Q: What does DFT-PBE give for Pb₂ZrHfO₆ in P4mm, tetragonal?
A: The minimum optical phonon frequency ω_min at the Γ point (imaginary modes negative) is -52.63 1/cm, the mean electronic dielectric constant ε∞ is 6.005, the polarization-averaged long-wavelength refractive index is 2.450 and the birefringence n∥ − n⊥ relative to the optic axis is -0.076.

Task: estimate the r2SCANh result for In₄GaSb₃As₂ in Imm2, orthorhombic.
Answer: theoretical Eg 0.42 eV

Task: estimate the AM05 result for ordered MgSe₀.₅Te₀.₅ in R3m, rhombohedral.
Answer: ΔHf -0.98 eV per atom

In the lab, ScAlO3 (Pnma) at ambient pressure shows a volume of 9.30 Å³/atom (diffraction).
Task: estimate the PET-OMat-S (machine-learned potential) result for ScAlO3 in I4/mcm (at 16 GPa).
Answer: mean atomic volume 9.0 Å³/atom

In experiments on MgB2 (P6/mmm), the Debye temperature is 965 K (polycrystal, calorimetric).
Q: What does DFT-PBE give for AlB2-type MgB₂ in P6/mmm, hexagonal?
A: The Debye characteristic temperature from elastic data is 1037 K.

Q: What does DFT-r2SCAN give for Ta₃W₂C₅ in I4/mmm, tetragonal?
A: The mean atomic volume is 10.9 Å³/atom.

Task: estimate the PET-OMat-S (machine-learned potential) result for ScZnGe in P6̄2m, hexagonal (remark: without LO-TO splitting).
Answer: maximum zone-center phonon frequency (no LO-TO splitting) 228 1/cm

Experiment gives GaPO4 (P3121) a band gap of 7.1 eV.
Task: estimate the HSE06@PBE result for GaPO₄ in I4̄, tetragonal.
Answer: theoretical Eg 6.80 eV